First-principles data

| Compound | Space group | System | Functional | Remark | Result | experimental value |
|---|---|---|---|---|---|---|
| Ca2MgTe3 | No. 71 | - | DSH | - | lowest photon energy hν with α ≥ 10 μm⁻¹ 3.606 eV; reflectivity at 589 nm 21.15 %; index of refraction at 589 nm 2.703; imaginary refractive index (589 nm) 0.000; index of refraction at 193 nm 1.896; imaginary refractive index (193 nm) 2.518 | - |
| Pb4SnS2Se3(010) surface | No. 8 | thickness t = 8.5 Å | GGA-PBEsol | - | E_vac − E_CBM 3.57 eV | - |
| Sr2PdCuAs2 | No. 187 | Ca substituting for Sr, substitution level 1/8 | OFR2 | doubtful: it includes the strain energy of another functional's geometry | substitution energy 0.15 eV | - |
| YAP (yttrium orthoaluminate) | - | Pb substituting for Y, substitution level 1/8 | optB88-vdW | - | total magnetic moment per cell 0.995 Bohr magnetons; largest single-site spin moment (m_max) 0.230 Bohr magnetons | - |
| SrLaCoH6 | No. 216 | neutral La monovacancy, pure-element reservoirs, 36-atom supercell | MACE-MPA-0 (machine-learned potential) | - | ΔEf 1.23 eV | - |
| YPd2Si2 | - | (100) film, about 8 Å thick, with Pt for the outermost Pd | HSE | - | calculated band gap 0.00 eV | - |
| Hf2TaS5Te | No. 8 | sheet, N = 2 layers | r2SCAN+D3(BJ) | doubtful | work function Φ 4.87 eV | - |
| TaMn2Si | No. 225 | - | PBEsol+SOC | - | magnetic moment 0.24 μ_B/atom | - |
| Fe2RhAu(100) surface | No. 139 | thickness t = 7.6 Å | AM05 | - | magnetic moment 1.72 μ_B/atom | - |
| TiV2NbO8 | No. 35 | Re substituting for Nb, substitution level 1/4 | r²SCAN | - | average DOS within approximately ±0.4 eV of the Fermi level 0.266 states/eV per atom; spin polarisation near the Fermi level 93.83 %; total magnetic moment per cell 12 Bohr magnetons; largest single-site spin moment (m_max) 1.335 Bohr magnetons | - |
| Sr2PtPd3 | R-3m | neutral Pt vacancy, 24-atom cell | HSE | - | average DOS within approximately ±0.4 eV of the Fermi level 0.265 states/eV per atom | - |
| In2AlGaSe4 | No. 6 | - | HSE03 | - | calculated band gap 1.27 eV | - |
| Co3Ni5 | No. 25 | neutral Co-on-Ni antisite (site 4 of 5), 32 atoms/cell | r2SCAN+rVV10 | - | average DOS within approximately ±0.4 eV of the Fermi level 0.997 states/eV per atom; spin polarisation near the Fermi level -73.12 %; total magnetic moment per cell 38.14 Bohr magnetons; largest single-site spin moment (m_max) 2.004 Bohr magnetons | - |
| Pd2P | No. 225 | Pt substituting for Pd, substitution level 1/16 | PET-OMat-S (machine-learned potential) | - | substitution energy 0.15 eV | - |
| ilmenite-type cadmium metastannate | - | Ge substituting for O, substitution level 1/24 | r²SCAN | - | substitution energy 6.71 eV | - |
| marcasite-type ruthenium dinitride(001) surface | - | thickness t = 4.0 Å | HSE | - | surface energy σ 1.67 J/m^2 | - |
| La4PAsSb2 | No. 10 | S substituting for Sb (site 2 of 2), substitution level 1/8 | HSE | - | average DOS within approximately ±0.4 eV of the Fermi level 0.116 states/eV per atom | - |
| WFe4Al | No. 216 | neutral Al-on-W antisite, 24 atoms/cell | MGGAC | - | average DOS within approximately ±0.4 eV of the Fermi level 0.602 states/eV per atom; spin polarisation near the Fermi level 3.48 %; total magnetic moment per cell 35.42 Bohr magnetons; largest single-site spin moment (m_max) 2.483 Bohr magnetons | - |
| BS2 (boron disulfide) | No. 14 | C substituting for B (site 2 of 2), substitution level 1/8 | LDA | - | total magnetic moment per cell 1 Bohr magnetons; largest single-site spin moment (m_max) 0.450 Bohr magnetons | - |
| pyrite-type rhodium dioxide | - | - | GGA-PBEsol | - | average DOS within approximately ±0.4 eV of the Fermi level 0.641 states/eV per atom | - |
| MgRuSi4 | No. 69 | neutral Mg monovacancy, 24 atoms/cell | r2SCAN+rVV10 | - | average DOS within approximately ±0.4 eV of the Fermi level 0.198 states/eV per atom | - |
| Nb3GaC2 | P63/mmc | Zn substituting for Ga, 1 in 8 | r²SCAN | - | average DOS within approximately ±0.4 eV of the Fermi level 0.299 states/eV per atom | - |
| Al6As5Sb | No. 156 | neutral As monovacancy (site 2 of 5), pure-element reservoirs, 48-atom supercell | GGA-PBEsol | - | ΔEf 3.56 eV | - |
| InSe | Cm | - | r2SCAN+D3(BJ) | - | bulk modulus K 26 GPa | InSe (3-layer polytype, R3m): bulk modulus 35 GPa (ultrasonic measurement) |
| MgAuIn(110) surface | No. 216 | thickness t = 11.4 Å | HSE | - | calculated band gap 0.00 eV | - |
| Hf5C4N | C2/m | - | GAM | - | calculated band gap 0.00 eV | - |
| ScTi2Fe3 | P4/mmm | V substituting for Ti, 1 in 8 | r2SCAN+rVV10 | - | average DOS within approximately ±0.4 eV of the Fermi level 0.502 states/eV per atom | - |
| MgSnZn2O4 | No. 8 | - | GGA-PBEsol | - | calculated widest band gap in the vicinity of the Fermi level 1.298 eV; calculated occupied-unoccupied gap 1.298 eV | - |
| ThSiSe | No. 139 | Ni substituting for Si, substitution level 1/10 | GAM | doubtful | average DOS within approximately ±0.4 eV of the Fermi level 0.326 states/eV per atom | - |
| CaCoMnGe2 | No. 119 | neutral Ge-on-Mn antisite, pure-element reservoirs, 25-atom supercell | r²SCAN | doubtful: the run may have ended in a false, metastable or unconverged electronic or spin state | ΔEf 1.00 eV | - |
| CoPTe | No. 31 | neutral Co-on-P antisite, 24 atoms/cell | SG4 | - | average DOS within approximately ±0.4 eV of the Fermi level 0.442 states/eV per atom | - |
| TaIr4Al5 | P4/mmm | Ga substituting for Al (site 2 of 3), 1 in 20 | r2SCAN+SOC | doubtful: it includes the strain energy of another functional's geometry | substitution energy 0.70 eV | - |